In experiments on RuSb2 (Pnnm), the volume is 21.05 Å³/atom (diffraction). With DFT-PBE, we obtain for marcasite-type RuSb2 in Pnnm a volume of 21.9 Å3/atom. Experiment gives KAg2SbS4 (I-42m) a volume of 25.01 Å³/atom (diffraction). Calculations on tetragonal KAg₂SbS₄ in I4̄2m with HSEsol yield a volume of 24.8 Å3/atom. In experiments on LiOH (P4/nmm), the volume is 9.08 Å³/atom (diffraction). With MS2, we obtain for LiOH in P4/nmm a volume of 8.9 Å3/atom. As measured, KFeO2 (Pbca) has a volume of 15.55 Å³/atom (diffraction). With vdW-DF3-opt2, we obtain for orthorhombic KFeO₂ in Pbca a volume of 15.2 Å3/atom. In experiments on Pd3P2S8 (P-3m1), the volume is 22.54 Å³/atom (diffraction). Calculations on trigonal Pd₃P₂S₈ in P3̄m1 with HSE06+D3 yield a volume of 21.8 Å3/atom. Experiment gives Mo2N (I41/amd) a volume of 11.76 Å³/atom (diffraction). Calculations on Mo2N in I41/amd with DFT-HSE06 yield a volume of 11.7 Å3/atom. In the lab, CeAl2 (Fd-3m) shows a volume of 21.74 Å³/atom (diffraction). Calculations on C15 CeAl₂ with PBE+D3 yield a volume of 20.1 Å3/atom. Measurements on Sb2Te2Se (R-3m) find a volume of 30.32 Å³/atom (302 K, diffraction). Calculations on tetradymite-type Sb2Te2Se in R-3m with DFT-r2SCAN yield a volume of 32.3 Å3/atom. Experimentally, EuAuSb (P63/mmc) has a volume of 26.70 Å³/atom (diffraction). Calculations on EuAuSb in P63/mmc with BLYP yield a volume of 29.6 Å3/atom. In experiments on FeCl2 (R-3m), the volume is 21.91 Å³/atom (diffraction). Calculations on lawrencite (FeCl₂) with revPBE+D3 (remark: D3 may have made this false) yield a volume of 20.2 Å3/atom. Experimentally, CdS (P63mc) has a volume of 25.12 Å³/atom (diffraction). Calculations on wurtzite CdS with MS2 yield a volume of 25.2 Å3/atom. When CrCl2 (Pnnm) is measured, the volume is 22.88 Å³/atom (diffraction). With BLYP, we obtain for orthorhombic CrCl₂ in Pnnm (remark: it relaxed far from the starting structure) a volume of 75.0 Å3/atom. When VIr (Cmmm) is measured, the volume is 13.67 Å³/atom (diffraction). Calculations on alpha-VIr with r²SCANh yield a volume of 13.6 Å3/atom. In the lab, ZrCo2 (Fd-3m) shows a volume of 13.89 Å³/atom (diffraction). Calculations on cubic Laves phase ZrCo₂ with BLYP yield a volume of 14.2 Å3/atom. Measurements on Ni3TeO6 (R3) find a volume of 10.37 Å³/atom (292 K, diffraction). With RPBE, we obtain for rhombohedral Ni₃TeO₆ in R3 a volume of 11.0 Å3/atom. Experimentally, MnP4 (P-1) has a volume of 14.61 Å³/atom (diffraction). Calculations on 2-MnP₄ with revTPSS yield a volume of 14.3 Å3/atom.